- LaCo2As2 (I4/mmm), -1.5% isotropic strain within the (001) plane: DFT-LDA density of states at the Fermi level 0.652 states/eV per atom, spin polarization P close to the Fermi level 17.13 %, max. atomic spin moment m_s 0.619 Bohr magnetons, ⟨σ_∥⟩ (tension positive) -1.550 GPa
- BaPbTi2O6 (P4/mmm), -1% biaxial strain in the (110) plane: DFT (PBE) out-of-plane strain normal to (110) 0.658 %
- Sn3CdO4 (Cm): DFT-LDA (remark: doubtful: it relaxed to a cell whose proportions differ from the given one's by over 8%; without LO-TO splitting) top zone-centre optical mode 552 1/cm
- HfSi5N8 (Pm): GFN1-xTB (tight binding) bulk modulus K 163 GPa
- GeSi2O6 (C2), -0.5% biaxial strain in the (001) plane: DFT-LDA computed minimum vertical band gap 4.894 eV
- HgZnSiSe2S2 (P-4), -3% isotropic strain within the (110) plane: optB86b-vdW computed bandgap 1.0 eV
- In2AlN3 (Imm2): PET-OMat-S (machine-learned potential) cell volume per atom 14 Å^3/atom
- La3Sc3Zn2C2 (P-4m2): PET-MAD-S 1.6 (machine-learned potential) cell volume per atom 22 Å^3/atom
- Ni3Cu3InBi (Pm), +1% isotropic strain within the (001) plane: DFT-LDA cell volume per atom 13 Å^3/atom
- iron monoselenide, atomically thin sheet: DFT (PBE) (remark: doubtful) a 3.678 Å, mean nearest-neighbour distance 2.304 Å, thickness t measured between outermost atomic centres 2.774 Å, shortest bond length from Fe to its first coordination sphere 2.304 Å, d_max from Fe to its first coordination shell 2.601 Å
- cubic rubidium tribromoplumbate (Pm-3m): DFT-LDA enthalpy of formation -1.5 eV per atom
- ordered W0.125Mo0.875N (Cm), under 3 GPa: revPBE average DOS within approximately ±0.4 eV of the Fermi level 0.404 states/eV per atom
- TiRu2Al (P4/mmm): DFT-LDA average DOS within approximately ±0.2 eV of the Fermi level 0.610 states/eV per atom, Fermi-surface average of v_F 3.962 10⁵ m/s
- BaAg2Se2 (I4/mmm), ε_biax = +2% in the (001) plane, all other strains zero: DFT (PBE) (remark: without LO-TO splitting) top zone-centre optical mode 146 1/cm
- bcc columbium: DFT (PBEsol) cell volume per atom 18 Å^3/atom [lab value: volume 18.07 Å³/atom (diffraction)]
- ordered Sn0.25Si0.75O2 (C2): SevenNet-0 (machine-learned potential) cell volume per atom 17 Å^3/atom